Within DFT (PBEsol), Fe2PdB2 (P4/mbm) is found to have an E_form of -0.18 eV/atom.
WMo4Rh5 (P4/mmm) was studied in optB86b-vdW (remark: doubtful: it includes the strain energy of another functional's geometry), where its E_form equals -0.19 eV/atom.
Within r2SCAN-L, InGa4As3Sb2 (R3m) (remark: doubtful: it includes the strain energy of another functional's geometry) is found to have an E_form of -0.29 eV/atom.
Within PET-MAD-S 1.6 (machine-learned potential), AgPbSeF (P4/nmm, #129) is found to have an E_form of -1.20 eV/atom.
Within r2SCAN+rVV10, a freestanding sheet of CoS2O6F2 (P-3, #147) (number of layers: 1) is found to have an E_form of -1.59 eV/atom.
Na10CuAgAs4 (P2/m, #10) was studied in rSCAN (remark: doubtful: it includes the strain energy of another functional's geometry), where its E_form equals -0.47 eV/atom.
Within DFT (PBEsol), RuAsTe (P2_1/c, #14) is found to have an E_form of -0.44 eV/atom.
Cr3Au5 (Cmmm, #65) was studied in BLYP (remark: not the ground state; doubtful: it includes the strain energy of another functional's geometry), where its E_form equals 0.16 eV/atom.
Within MACE-MPA-0 (machine-learned potential), Na2Be5Zn3P6 (Cm) is found to have an E_form of -0.27 eV/atom.
NbNi2Al (P4/mmm, #123) was studied in DFT-LDA (remark: doubtful: it includes the strain energy of another functional's geometry), where its E_form equals -0.47 eV/atom.
Pd4BiAs3 (Imm2, #44) was studied in r2SCAN meta-GGA, where its E_form equals -0.32 eV/atom.
InGa2N2As (Imm2) was studied in MACE-MPA-0 (machine-learned potential) (remark: doubtful: it relaxed to a cell whose proportions differ from the given one's by over 8%), where its E_form equals -0.13 eV/atom.
Within r2SCAN+SOC, a freestanding sheet of Ta2Mo3S10 (Cm, #8) (number of layers: 1) (remark: doubtful: it includes the strain energy of another functional's geometry) is found to have an E_form of -1.06 eV/atom.
Within optB88-vdW, Ag4In (I4/m, #87) (remark: doubtful: it includes the strain energy of another functional's geometry) is found to have an E_form of -0.02 eV/atom.
Nb2V2N5 (Cm) was studied in DFT (PBEsol), where its E_form equals -1.17 eV/atom.
Within r2SCAN+D3(BJ), In2Ga2BAs5 (I-4m2, #119) is found to have an E_form of -0.17 eV/atom.
Within HSE06 hybrid DFT, YGa2AlN4 (Pmm2) is found to have an E_form of -0.91 eV/atom.
Within PET-OMAD-S (machine-learned potential), RbMgSb (P4/nmm, #129) is found to have an E_form of -0.59 eV/atom.
Ni3Ti-type ZrPd3 was studied in DFT (PBEsol), where its E_form equals -0.86 eV/atom. When ZrPd3 (P63/mmc) is measured, the formation enthalpy is -338 kJ/mol.
Co5Pt3Ge4 (Pm, #6) was studied in PET-OMat-S (machine-learned potential), where its E_form equals -0.18 eV/atom.
Within LAK, Sc2Ru6B (Fm-3m, #225) (remark: doubtful: it includes the strain energy of another functional's geometry) is found to have an E_form of -0.28 eV/atom.
Ti2Ni2AlBi (I-42d, #122) was studied in SOGGA, where its E_form equals -0.41 eV/atom.
Within PBEsol+D3(BJ), CdAl4As2P2S (Pm, #6) (remark: doubtful: it includes the strain energy of another functional's geometry) is found to have an E_form of -0.48 eV/atom.
Within DFT-LDA, Zn2MgCdS3Se (Pm, #6) is found to have an E_form of -0.89 eV/atom.